Simulation summary

crystal & space group & system & experiment & method & remark & result \\
\hline
ordered Zr$_{0.5}$Ti$_{0.5}$S$_2$ & P-3m1 & neutral Zr on the Ti site ($\mathrm{Zr_{Ti}}$), 24-atom simulation cell & - & r²SCAN+D3(BJ) & - & calculated largest spacing between adjacent energy levels near the Fermi level 0.548 eV; calculated energy of the lowest unoccupied state relative to the highest occupied state 0.548 eV \\
KLiMnO$_2$ & C2/m & Fe-for-Mn substitution ($\mathrm{Fe_{Mn}}$), 1 out of 6 & - & LDA & - & unit cell dimension a 10.73 Å; unit-cell edge length b 3.320 Å; c lattice constant 8.057 Å; average of the 4 shortest interatomic distances from the doping site 1.975 Å; relative change in volume per atom -0.873 % \\
ZrSnSe$_4$ & P2/m & nanosheet, 2-layer slab & - & vdW-DF-cx & - & average DOS within approximately ±0.2 eV of the Fermi level 0.237 states/eV per atom \\
Al$_2$B$_4$PN$_5$ & C222 & neutral Li at an interstitial site ($\mathrm{Li_{i}}$), vs. pure elements, 24 atoms/cell & - & PBEsol & - & formation enthalpy 3.15 eV \\
1T-titanium disulfide & - & neutral Ti self-interstitial ($\mathrm{Ti_{i}}$), 27-atom simulation cell & - & PBE+D3(BJ) & - & average DOS within approximately ±0.4 eV of the Fermi level 0.399 states/eV per atom \\
lanthanum yttrium oxide (LaYO$_3$) & R32 & - & - & r²SCAN & - & calculated band-gap energy 4.41 eV \\
sodium sulfide (Na$_2$S) & Fm-3m & (110) facet, 6.8 Å thin film & - & PBEsol & - & calculated minimum vertical band gap 2.325 eV \\
ordered Si$_{0.5}$Ge$_{0.5}$ & Pm & neutral Si on the Ge site ($\mathrm{Si_{Ge}}$) (site 1 of 4), 32-atom simulation cell & Si0.5Ge0.5 (alloy, amorphous): optical gap = 1.45 eV (film, hydrogenated a-Si,Ge:H, about 50 at.% Ge, glow discharge, Tauc plot) & PBE & - & calculated largest spacing between adjacent energy levels near the Fermi level 0.366 eV; calculated energy of the lowest unoccupied state relative to the highest occupied state 0.366 eV \\
FeNi$_2$GaN & P4/mmm & - & - & LDA & - & magnetization M 0.38 Bohr magnetons per atom \\
WSSe & C2/m & - & WSSe (alloy, P63/mmc): optical gap = 1.77 eV (1 layer, micro-photoluminescence peak) & HSE06@PBE & - & calculated minimum vertical band gap 1.843 eV \\
ilmenite-type NaNbO3 & R-3 & (10-11) surface, 17.7 Å film & bulk NaNbO3 (Pbcm): smallest direct gap = 4.45 eV (295 K, spectroscopic ellipsometry) & HSE06@PBE & - & calculated minimum vertical band gap 5.938 eV \\
HfZr2TiO8 & P2 & F substituting for O (site 2 of 4), 1 in 32 & - & r²SCAN & - & net spin magnetization integrated over the cell 1 μ_B; maximum atom-resolved spin moment 0.207 μ_B \\
CsRbSnF$_6$ (11-20) & P3m1 & 6.2 Å thin film & - & revPBE & - & VBM depth below vacuum 7.47 eV \\
ordered Cd$_{0.5}$Zn$_{0.5}$Te (11-20) & R3m & 4.5 Å thin film & - & PBE & - & average distance from each atom to its closest neighbor 2.653 Å; film thickness t from the outermost nuclear positions 2.945 Å; shortest interatomic distance 2.597 Å \\
ZrGa$_3$ (100) & I4/mmm & 5.9 Å thin film & - & r²SCAN & - & work function φ 4.10 eV \\
VPtSSe3 & Pm & sheet, 2 layers & - & PBE+D3(BJ) & - & cleaving energy 0.62 J/m^2 \\
PbGeSSe (100) & Pmn2$_1$ & 6.1 Å thin film & - & LDA & - & electron affinity 4.40 eV \\
ZrO2 & P42/nmc & (100) surface, 7.2 Å film & bulk ZrO2 (tetragonal, P42/nmc): band gap = 5.8 eV & PBE & - & calculated band-gap energy 3.42 eV \\
t-hafnium oxide (100) & - & 8.8 Å thin film & - & r²SCAN & - & average distance from each atom to its closest neighbor 2.043 Å; film thickness t from the outermost nuclear positions 7.257 Å \\
Sb$_4$As$_3$Br$_3$ & C2/m & - & - & PBE+D3(BJ) & - & heat of formation -0.22 eV/atom \\
ordered Ta$_{0.5}$Nb$_{0.5}$Ru (110) & P4/mmm & 6.4 Å thin film & - & PBEsol & - & average DOS within approximately ±0.2 eV of the Fermi level 0.826 states/eV per atom \\
TiMo (100) & Cmmm & 10.9 Å thin film & - & PBE & - & average DOS within approximately ±0.2 eV of the Fermi level 1.252 states/eV per atom \\
InGaPAs (11-20) & P3m1 & 8.3 Å thin film & - & HSE06@PBE & - & electron affinity 3.66 eV \\
MgBeO2 & P3m1 & (11-20) surface, 4.5 Å film & - & HSE06@PBE & - & calculated minimum vertical band gap 4.927 eV \\
orthorhombic barium fluoride (001) & Pnma & 12.0 Å thin film & bulk BaF2 (cubic fluorite, Fm-3m): band gap = 11.0 eV & HSE03 & - & calculated band-gap energy 7.31 eV \\
ordered AlAs$_{0.5}$Sb$_{0.5}$ (11-20) & P3m1 & 4.2 Å thin film & - & PBEsol & - & VBM depth below vacuum 5.48 eV \\
RbKSe$_3$ & P1 & Te-for-Se substitution ($\mathrm{Te_{Se}}$) (site 2 of 4), 1 out of 18 & - & PBE+D3 & doubtful: it includes the strain energy of another functional's geometry & ΔE$_{sub}$ 0.40 eV \\
NbTiS4 & Pmn21 & - & - & PBE & - & atomic volume 19.6 Å³/atom \\
Be3ZnO4 & Amm2 & (010) surface, 17.0 Å film & - & PBE+D3(BJ) & - & electron affinity 4.05 eV \\
Tl$_2$CrMnCl$_6$ & P4/mmm & O-for-Cl substitution ($\mathrm{O_{Cl}}$) (next to 2 Cr), with 16.7% oxygen & - & PBE & - & c lattice constant 10.29 Å; average of the 2 shortest interatomic distances from the doping site 2.190 Å; relative change in volume per atom -9.659 % \\
AlSb & F-43m & (110) surface, 6.5 Å film & - & vdW-DF-C09 & doubtful: it includes the strain energy of another functional's geometry & surface energy per unit area 0.80 J/m^2 \\
C$_2$As$_2$Te & P-3m1 & nanosheet, 2-layer slab & - & PBE+D3(BJ) & - & average distance from each atom to its closest neighbor 2.070 Å; vertical distance between the top and bottom atoms 15.64 Å; avg. interlayer spacing 9.160 Å \\